Calculated properties

[DFT-PBE] ZrSi5N8 in I-4, -1.6% uniaxial strain along [100]: cell length c = 6.633 Å, calculated density = 3.817 g/cm3, average nearest-neighbor distance = 1.767 Å, shortest center-to-vertex distance in the N coordination polyhedron = 1.709 Å, first-shell N bond distance (max.) = 1.830 Å, ⟨ε⊥⟩ = 0.609 %
[SevenNet-0 (machine-learned potential)] InBiO2S in I4mm, No. 107: E_f = -1.02 eV per atom
[DFT (LDA)] Sb2SeTe2 in C2/m, No. 12: volume = 29.0 A^3/atom; vs experiment: Sb2SeTe2 (R-3m): volume = 30.32 Å³/atom (302 K, diffraction)
[revPBE] ordered Zr0.5Hf0.5Si in Pmmm, No. 47: mean density of states in a window of roughly ±0.2 eV centred on EF = 0.460 states/eV per atom, average Fermi velocity = 4.169 10⁵ m/s
[DFT (LDA)] cobalt aluminide in R-3m, No. 166, alternating spin-up and spin-down (11-20) planes: mean density of states in a window of roughly ±0.4 eV centred on EF = 1.116 states/eV per atom, maximum local spin moment = 0.000 μB
[non-SCC DFTB (tight binding)] w-boron nitride, (0001)-plane biaxial strain: +2.4%: volume = 6.7 A^3/atom; vs experiment: unstrained BN (F-43m): volume = 5.91 Å³/atom (diffraction)
[DFT-PBEsol] GaAlNP in P3m1, +1.2% uniaxial strain along [11-20]: E_strain = 0.891 meV atom⁻¹, applied uniaxial stress (σ > 0 for tension) = 1.513 GPa
[DFT-r2SCAN] zirconium disulfide, ultrathin sheet, uniaxial strain εxx = -0.75%, x ∥ shortest lattice vector: E_strain = 0.599 meV atom⁻¹, uniaxial stress (tension positive) = -0.608 N/m
[DFT-PBE] hexagonal close-packed rhenium, under biaxial strain of +3% in the (11-20) plane, other dimensions fixed (remark: doubtful): average Fermi velocity = 4.725 10⁵ m/s
[HSE06@PBE] GeSb2S2Te2, ultrathin sheet: theoretical VBM–CBM gap = 0.48 eV
[DFT-PBE] Ta2O5 in Pmm2, -0.8% uniaxial strain along [010]: E_strain = 0.618 meV atom⁻¹, applied uniaxial stress (σ > 0 for tension) = -1.701 GPa
[PET-OMat-S (machine-learned potential)] BiPd2Y2Sb in R3m, No. 160: softest optical mode frequency at q = 0 (negative if unstable) = 68.47 cm⁻¹
[PBEsol0] Pb3SnTi2O9 in P4/mmm: theoretical VBM–CBM gap = 3.59 eV
[PBEsol0] ScSbO4 in I-4: theoretical minimum direct energy gap = 6.247 eV
[DFT-PBEsol] epsilon-titanium hydride in I4/mmm, No. 139, (110)-plane biaxial strain: -0.5%: volume = 6.9 A^3/atom; vs experiment: unstrained TiH2 (I4/mmm): volume = 7.25 Å³/atom (diffraction)
[DFT-r2SCAN] δ′-niobium nitride in P6_3/mmc, No. 194, under biaxial strain of -3% in the (11-20) plane, other dimensions fixed: density of states at the Fermi energy = 0.168 states/eV per atom, average Fermi velocity = 5.362 10⁵ m/s